First-principles data

According to r²SCAN, ZrAu2Zn in No. 123 has a formation energy of -0.4 eV per atom.
At the r²SCAN+rVV10 level, BiBr in C2/m shows a formation energy of -0.5 eV per atom.
At the r²SCAN level, Na5Li4NS3 in No. 215 shows a formation energy of -0.9 eV per atom.
At the r²SCAN+rVV10 level, BaRhH in No. 123 shows a formation energy of -0.4 eV per atom.
According to r²SCAN, NbFeB in No. 189 has a formation energy of -0.5 eV per atom.
According to r²SCAN+rVV10, LiTh2N3 in Immm has a formation energy of -1.6 eV per atom.
According to r²SCAN+rVV10, Pb4OSe3 in No. 11 has a formation energy of -0.8 eV per atom.
According to r²SCAN, Na2Zn3As2Te in No. 186 has a formation energy of -0.6 eV per atom.
According to GGA-PBEsol, KMo3S3 in No. 176 has a formation energy of -0.9 eV per atom.
As measured, CdSe (α, P63mc) has a formation enthalpy of -147.1 kJ/mol (298.15 K, third-law evaluation, Knudsen effusion vapour pressure). According to r²SCAN, zinc-blende CdSe in F-43m has a formation energy of -0.8 eV per atom.
At the r²SCAN level, AlSbF6 in No. 148 shows a formation energy of -3.1 eV per atom.
At the r²SCAN level, Ti4Mo2ZnGe in No. 123 shows a formation energy of -0.4 eV per atom.
According to r²SCAN, SrOsO3 in No. 221 has a formation energy of -1.9 eV per atom.
Experiment gives La3Se4 (I-43d) a formation enthalpy of -1340 kJ/mol, or -1.984 eV/atom (298 K). At the r²SCAN+rVV10 level, Th3P4-type La3Se4 shows a formation energy of -2.3 eV per atom.
Measurements on TiAl3 (I4/mmm) find a formation enthalpy of -142.3 kJ/mol (γ). According to r²SCAN, D022 TiAl3 has a formation energy of -0.4 eV per atom.
According to r²SCAN, Cs2AgScF6 in No. 225 has a formation energy of -3.2 eV per atom.
At the r²SCAN level, Ru2Al3 in No. 139 shows a formation energy of -0.8 eV per atom.
At the r²SCAN level, BaCu2Al in R-3m shows a formation energy of -0.2 eV per atom.
Experiment gives ZnS (F-43m) a formation enthalpy of -206 kJ/mol, or -1.07 eV/atom (298 K, thermochemical tables). At the r²SCAN level, wurtzite ZnS in P63mc shows a formation energy of -1.0 eV per atom.
At the LDA level, NaPbBi in P-6m2 shows a formation energy of -0.2 eV per atom.
At the r²SCAN+rVV10 level, NaBaLaI6 in No. 143 shows a formation energy of -1.8 eV per atom.
At the r²SCAN level, Fe3SiH in Pm-3m shows a formation energy of -0.1 eV per atom.
According to r²SCAN+rVV10, Zn2(TeO3)Br2 in No. 56 has a formation energy of -1.3 eV per atom.
At the r²SCAN+rVV10 level, KSn2As2 in No. 194 shows a formation energy of -0.4 eV per atom.